First-principles data

Hf1 O9 Pb3 Zr2 [Cmmm]; r²SCAN; theoretical min. direct gap: 2.905 eV
Al2 Ga2 Ge1 O8 [C2/m], uniaxial [010] strain of +1%, laterally clamped; PBEsol; theoretical min. direct gap: 2.929 eV
tetragonal perovskite BaTiO3; PBE0; theoretical min. direct gap: 4.467 eV [observed: smallest direct gap 3.13 eV (tetragonal, single crystal, 298 K, from k^2 extrapolation, optical absorption edge)]
Al3As2Sb [I-4m2], -1.5% uniaxial strain along [001]; r²SCAN; average electron effective mass: 0.35 m_e
K3 P1 S2 Se2 [Fmm2]; r²SCAN; atomic volume: 29.5 Å^3/atom
ordered Hg0.5Zn0.5S0.5Se0.5 [R3m]; PET-OMAD-S (machine-learned potential) (remark: without LO-TO splitting); highest optical phonon frequency at Γ: 270 1/cm
AlB2-type HfB2 [P6/mmm]; PET-OMAD-S (machine-learned potential); atomic volume: 9.8 Å^3/atom [observed: volume 9.90 Å³/atom (diffraction)]
MgZnO2 [P3m1], -2% biaxial strain in the (0001) plane; LDA; atomic volume: 11.3 Å^3/atom
Ga1 In1 N1 Sb1 [Pmm2]; rev-vdW-DF2; density of states within about 0.2 eV of the Fermi energy: 0.308 states/eV per atom; average Fermi velocity: 7.050 10⁵ m/s
Cd1 H6 Pt1 [R-3], at 1.5 gigapascals; PBEsol; volume change: -3.966 %
spinel Y2CdS4 [Fd-3m], at 0.5 gigapascals; PBEsol; average electron effective mass: 0.22 m_e
O6 Sn1 Sr2 Ti1 [Fm-3m], at 4.5 gigapascals; LAK; theoretical min. direct gap: 3.753 eV